TaNbO5 [Pmc21]
functional: r2SCAN
remark: doubtful
directional harmonic mean hole mass ⟨1/m_h*⟩⁻¹: 4.259 m0

monoclinic ordered BiBr₁.₅I₁.₅ [Cm]
functional: PBE+D3(BJ)
directional harmonic mean hole mass ⟨1/m_h*⟩⁻¹: 0.835 m0

trigonal bismuth telluroiodide [P3m1], isolated sheet, 2L
functional: PBEsol+D3(BJ)
directional harmonic mean hole mass ⟨1/m_h*⟩⁻¹: 0.808 m0

orthorhombic ordered Ba₀.₅Sr₀.₅Zr₀.₅Ti₀.₅O₃ [Pmmm]
functional: PBE
directional harmonic mean hole mass ⟨1/m_h*⟩⁻¹: 1.279 m0

InSe [R3m], sheet, 2 layers
functional: PBE+D3(BJ)
directional harmonic mean hole mass ⟨1/m_h*⟩⁻¹: 2.336 m0

tetragonal ordered Hf₀.₅Zr₀.₅GeO₄ [I-4m2]
functional: PBEsol
directional harmonic mean hole mass ⟨1/m_h*⟩⁻¹: 2.303 m0

pyrochlore Bi2Sn2O7 [Fd-3m]
functional: rSCAN
directional harmonic mean hole mass ⟨1/m_h*⟩⁻¹: 3.402 m0

ordered WSe₁.₅Te₀.₅, isolated sheet
functional: PBE
directional harmonic mean hole mass ⟨1/m_h*⟩⁻¹: 0.439 m0

orthorhombic CsYHgS₃ [Cmcm]
functional: vdW-DF-cx
directional harmonic mean hole mass ⟨1/m_h*⟩⁻¹: 0.612 m0

As2Si3O9 [P63/m], sheet, 2 layers
functional: PBE+D3(BJ)
directional harmonic mean hole mass ⟨1/m_h*⟩⁻¹: 5.657 m0

tetragonal Rb₄SrMgZn₂F₁₂ [I4/mmm]
functional: PBEsol
remark: doubtful
directional harmonic mean hole mass ⟨1/m_h*⟩⁻¹: 1.367 m0

monoclinic ordered Sn₀.₅Ge₀.₅O₂ [Pc]
functional: r2SCAN
remark: doubtful
directional harmonic mean hole mass ⟨1/m_h*⟩⁻¹: 4.717 m0

orthorhombic ordered Sn₀.₂₅Ge₀.₂₅Si₀.₅O₂ [Immm]
functional: r2SCAN
directional harmonic mean hole mass ⟨1/m_h*⟩⁻¹: 1.336 m0
Voigt–Reuss–Hill shear modulus: 154.1 GPa
VRH-averaged elastic modulus E: 387.8 GPa
alloy formation enthalpy from the Cmmm parent compounds GeSiO₄ and SnSiO₄: 24.70 meV per atom
transverse elastic wave velocity in the polycrystal: 5.233 km s⁻¹
Debye temperature from elastic constants: 825.2 K

tungstenite (tungsten disulfide) [P6₃/mmc]
functional: r2SCAN
directional harmonic mean hole mass ⟨1/m_h*⟩⁻¹: 0.654 m0
experimental value: WS2 (single-layer 2H, P63/mmc): hole mass = 0.45 m_e (monolayer, doped, 85 K, ARPES)

rhombohedral ordered InTe₀.₅Se₀.₅ [R3m]
functional: PBEsol+D3(BJ)
remark: doubtful: the gap is so narrow that the bands may be inverted
directional harmonic mean hole mass ⟨1/m_h*⟩⁻¹: 0.145 m0

rhombohedral SnZnTe₂ [R3m], isolated sheet, 2L
functional: rev-vdW-DF2
directional harmonic mean hole mass ⟨1/m_h*⟩⁻¹: 0.173 m0

beta-gallium selenide, isolated sheet, 2L
functional: GLLB-SC
directional harmonic mean hole mass ⟨1/m_h*⟩⁻¹: 2.903 m0

monoclinic Ag₆NbVO₈ [C2]
functional: PBE
directional harmonic mean hole mass ⟨1/m_h*⟩⁻¹: 1.329 m0

WMoS3Te [Pm]
functional: rev-vdW-DF2
directional harmonic mean hole mass ⟨1/m_h*⟩⁻¹: 0.965 m0
Voigt–Reuss–Hill shear modulus: 34.17 GPa
VRH-averaged elastic modulus E: 83.60 GPa
Voigt-Reuss-Hill Poisson ratio ν_VRH: 0.223

monoclinic InAlO₃ [C2/m]
functional: LDA
remark: doubtful
directional harmonic mean hole mass ⟨1/m_h*⟩⁻¹: 9.033 m0

Sb4Se3Te3 [Pm]
functional: r2SCAN+D4
remark: doubtful: the gap is so narrow that the bands may be inverted
directional harmonic mean hole mass ⟨1/m_h*⟩⁻¹: 0.064 m0

rhombohedral ordered Mg₀.₂Zn₀.₈S₀.₈Se₀.₂ [R3m]
functional: r2SCAN
directional harmonic mean hole mass ⟨1/m_h*⟩⁻¹: 0.457 m0

orthorhombic ordered Cs₀.₅Rb₀.₅O [Imm2]
functional: PBE+D3
directional harmonic mean hole mass ⟨1/m_h*⟩⁻¹: 1.987 m0

Al4AsP3 [P-43m]
functional: RPBE
directional harmonic mean hole mass ⟨1/m_h*⟩⁻¹: 0.315 m0
Voigt–Reuss–Hill shear modulus: 45.14 GPa
VRH-averaged elastic modulus E: 112.8 GPa
max. Γ phonon freq. (computed cell): 407.8 cm⁻¹
alloy formation enthalpy from the F-43m parent compounds AlP and AlAs: 6.562 meV per atom
Voigt-Reuss-Hill Poisson ratio ν_VRH: 0.249

orthorhombic ordered Sc₀.₆Al₀.₃In₀.₁N [Amm2]
functional: PBE
remark: doubtful
directional harmonic mean hole mass ⟨1/m_h*⟩⁻¹: 0.339 m0

rhombohedral GeSb₂Se₄ [R3m]
functional: LDA
remark: doubtful: the gap is so narrow that the bands may be inverted
directional harmonic mean hole mass ⟨1/m_h*⟩⁻¹: 0.180 m0

triclinic ordered Mg₀.₂₅Cd₀.₅Zn₀.₂₅Te₀.₇₅Se₀.₂₅ [P1]
functional: PBEsol
directional harmonic mean hole mass ⟨1/m_h*⟩⁻¹: 0.225 m0
Voigt–Reuss–Hill shear modulus: 15.73 GPa
VRH-averaged elastic modulus E: 42.20 GPa
max. Γ phonon freq. (computed cell): 273.6 cm⁻¹
alloy formation enthalpy from the I-4 parent compounds MgCd₂ZnTe₄ and MgCd₂ZnSe₄: 7.258 meV per atom
Voigt-Reuss-Hill Poisson ratio ν_VRH: 0.341

SnHgSe2 [Cm], sheet, 4 layers
functional: PBE+D3(BJ)
directional harmonic mean hole mass ⟨1/m_h*⟩⁻¹: 0.720 m0

monoclinic GeSnSiN₄ [Pm]
functional: GLLB-SC
remark: doubtful
directional harmonic mean hole mass ⟨1/m_h*⟩⁻¹: 2.114 m0

rhombohedral BiSbSe₂Te [R3m], isolated sheet, 2L
functional: PBE+D3(BJ)
directional harmonic mean hole mass ⟨1/m_h*⟩⁻¹: 0.427 m0

cubic cesium lead bromide [Pm-3m]
functional: r2SCAN
directional harmonic mean hole mass ⟨1/m_h*⟩⁻¹: 0.176 m0
experimental value: CsPbBr3 (Pnma): hole mass = 0.24 m_e (single crystal, angle-resolved photoelectron spectroscopy)

hexagonal ordered InSe₀.₅S₀.₅ [P6₃mc]
functional: PW91
directional harmonic mean hole mass ⟨1/m_h*⟩⁻¹: 0.193 m0